Simulation summary

According to DFT (PBEsol), Ti6Cd2P (P-62m) (on the lattice of Ti6Ga2P) has an average DOS within approximately ±0.2 eV of the Fermi level of 1.492 states/eV per atom.

According to HSE06 hybrid DFT, Hf8Ru3Pd (P4/mmm) has a theoretical electronic band gap of 0.00 eV.

At the HSE06 hybrid DFT level, Hf2W (C2/m) shows an average volume per atom of 20.0 A^3/atom.

According to HSE06 hybrid DFT, AuAlTi2O6 (P4/mmm) has an enthalpy of formation of -1.89 eV/atom.

According to GAM, Ag2CdSiSSe3 (Cm) (remark: doubtful) has a harmonic mean of the directional hole effective masses of 0.814 m₀.

According to r2SCAN meta-GGA, VW2Si6 (Immm) (at 4 GPa) has a length of lattice vector a of 3.168 Å, a lattice constant b of 7.748 Å, a lattice parameter c of 9.473 Å, a crystal density of 8.385 g/cm3, a ⟨d_NN⟩ of 2.551 Å and a shortest bond length from Si to its first coordination sphere of 2.529 Å.

At the HSE06 hybrid DFT level, CdPb4Se5 (I4/mmm) (-1% biaxial strain in the (110) plane) shows a length of lattice vector a of 4.316 Å, a lattice parameter c of 29.94 Å, a crystal density of 7.957 g/cm3, a ⟨d_NN⟩ of 2.870 Å, a shortest bond length from Se to its first coordination sphere of 2.742 Å and a distance from selenium to the furthest atom in its first coordination sphere of 3.232 Å.

At the RPA@r²SCAN level, TaIr (Pm-3m) shows an enthalpy of formation of -0.28 eV/atom.

According to DFT-LDA, MgIn2HfO6 (R-3) has a theoretical electronic band gap of 2.51 eV.

According to PET-MAD-S 1.6 (machine-learned potential), AlB2-type tantalum diboride (P6/mmm) (+3.6% uniaxial strain along [11-20]) (remark: without LO-TO splitting) has a highest Γ-point phonon frequency of 839 cm^-1.

At the HSE06 hybrid DFT level, CaMgPH (R-3m) (-1% biaxial strain in the (0001) plane) shows a strain component in the direction normal to (0001) of 0.659 %.

According to DFT-LDA, D022 VPt3 (I4/mmm) has a total magnetic moment per atom of 0.12 μ_B/atom. As measured, VPt3 (I4/mmm) has a saturation moment per atom of 0.025 μB (4.2 K, high-field magnetization to 150 kOe).